Simulation summary

At the GLLB-SC level, Ruddlesden-Popper Ba2ZrO4 [I4/mmm] (+4.5% shear strain between [001] and [100]) (remark: doubtful) shows an orientationally averaged effective hole mass (harmonic average) of 1.735 m₀.

According to r2SCAN+D3(BJ)-ATM, C12H30I4N2 [C2/m, #12] (under an applied pressure of 6 GPa) has an electron band mass of 1.24 m₀.

According to PET-MAD-S 1.6 (machine-learned potential), BaInAlF6 [P312, #149] (remark: without LO-TO splitting) has a highest phonon wavenumber at q = 0 (without LO–TO splitting) of 545 1/cm.

At the DFT-LDA level, ordered Si2.5Ge1.5C [Cm, #8] (under an applied pressure of 3 GPa) shows a D(E) averaged from about 0.2 eV below to about 0.2 eV above E_F of 0.069 states/eV per atom.

According to HSE06 hybrid DFT, Li3AsS3Te [R3m, #160] has a calculated minimum direct energy gap of 2.414 eV.

According to PET-MAD-S 1.6 (machine-learned potential), Pb2SnS2Te [P3m1, #156] has a lowest ω_opt(Γ) (< 0 if imaginary) of 29.27 1/cm.

At the r2SCAN+rVV10 level, NbPt2Se3Te3 [Cm, #8] (under an applied pressure of 4 GPa) shows a volume of 22.6 A^3/atom.

At the DFT-LDA level, C15 ZrCo2 [Fd-3m] shows a volume of 12.8 A^3/atom. Experimentally, it has a volume of 13.89 Å³/atom (diffraction).

According to r2SCAN meta-GGA, Pb7SSe4Te2 [R-3m, #166] (ε_[11-20] = +1.6%, uniaxial) (remark: doubtful) has an electron band mass of 0.15 m₀.

According to SCC-DFTB+LJ (tight binding), C4H6 [C2/m, #12] (-0.75% (001) biaxial strain) has a calculated band gap E_g of 6.85 eV.

At the DFT (PBEsol) level, Ni3In2 [P-3m1, #164] (constrained to the Au3In2 lattice) shows a D(E) averaged from about 0.2 eV below to about 0.2 eV above E_F of 1.172 states/eV per atom, a spin polarisation near the Fermi level of -29.52 % and a largest local magnetic moment (spin contribution) of 0.334 μ_B.

At the HSE06 hybrid DFT level, YPt2Al [P63/mmc, #194] shows a volume of 18.6 A^3/atom.

At the revTPSS level, Nb4ZrC4 [I4/m] shows a D(E) averaged from about 0.2 eV below to about 0.2 eV above E_F of 0.460 states/eV per atom.

At the r2SCAN+rVV10 level, Ni3P2 [P-4m2] (+3% uniaxial strain along [100]) shows a D(E) averaged from about 0.2 eV below to about 0.2 eV above E_F of 0.717 states/eV per atom, a strain energy E_s of 3.055 meV atom⁻¹ and a σ_uniaxial (tensile > 0) of 2.425 GPa.

According to B1WC, ScTeCl [Pmmn, #59] has a calculated band gap E_g of 1.29 eV.

According to optPBE-vdW, Ga2Al5P4Bi3 [R3m, #160] has a formation energy from the elements of -0.24 eV/atom.

At the r2SCAN meta-GGA level, PtPd6Cd [P4/mmm, #123] shows a D(E) averaged from about 0.2 eV below to about 0.2 eV above E_F of 1.503 states/eV per atom.

According to MACE-MPA-0 (machine-learned potential), Hf11Ru [Immm, #71] (-2.4% (010) biaxial strain) has a volume of 21.2 A^3/atom.

According to WC, Ca4Sn2S3O5 [Pm, #6] (-0.5% (001) biaxial strain) has an electron band mass of 0.32 m₀.

At the optB88-vdW level, SbGaCl6 [R-3, #148] (remark: doubtful: it includes the strain energy of another functional's geometry) shows a formation energy from the elements of -1.10 eV/atom.

According to SevenNet-l3i5 (machine-learned potential), ordered Hg0.8Zn0.2Se0.8Te0.2 [Imm2, #44] (-1% (001) biaxial strain) has a volume of 30.3 A^3/atom.

According to SOGGA, Zr3Ir [Pm-3n, #223] (remark: without LO-TO splitting) has a highest phonon wavenumber at q = 0 (without LO–TO splitting) of 258 1/cm.

According to r2SCAN meta-GGA, TiCo2CuAlGa [Amm2, #38] has a volume of 12.4 A^3/atom.

At the HSE06 hybrid DFT level, AgCu2Sn4 [C2/m] shows a calculated band gap E_g of 0.00 eV.

According to PET-OMAD-S (machine-learned potential), V2C [I4/mcm] has a lowest ω_opt(Γ) (< 0 if imaginary) of 181.1 1/cm.

According to LDA (VWN), RuCoNi2Si8 [R-3m, #166] (under an applied pressure of 12 GPa) has a D(E) averaged from about 0.4 eV below to about 0.4 eV above E_F of 0.246 states/eV per atom.

According to r2SCAN+D3(BJ), InGa3Tl4Se8 [P3m1] has an a-axis lattice constant of 3.957 Å, a cell length c of 33.19 Å, a crystallographic density D_x of 6.544 g/cm^3, an average nearest-neighbor distance of 2.603 Å, a shortest In–X distance (X in the first shell) of 2.624 Å and a maximum first-shell bond length around indium of 2.786 Å.

According to HSE06+D3, CF4 [Cmc21, #36] has a volume of 13.8 A^3/atom. In the lab, CF4 (C2/c) shows a volume of 13.28 Å³/atom (diffraction).

At the r2SCAN+D3(BJ) level, C8H4As2 [P21/c, #14] shows a volume of 14.8 A^3/atom.

At the DFT (PBEsol) level, UAs2 [Pnma] (+3.6% biaxial strain in the (100) plane) shows a volume of 21.1 A^3/atom. As measured, unstrained UAs2 (P4/nmm) has a volume of 21.15 Å³/atom (diffraction).

At the HSE06+D3 level, WS2 [P-6m2, #187] (under an applied pressure of 3 GPa) shows a calculated band gap E_g of 1.76 eV. In the lab, WS2 (P-6m2) shows an optical gap of 2.0 eV (film, 1 layer, photoluminescence).

According to DFT (PBEsol), RbCN5O2 [Cc, #9] has a volume of 15.2 A^3/atom. In the lab, RbCN5O2 (Cc) shows a volume of 14.79 Å³/atom (100 K, diffraction).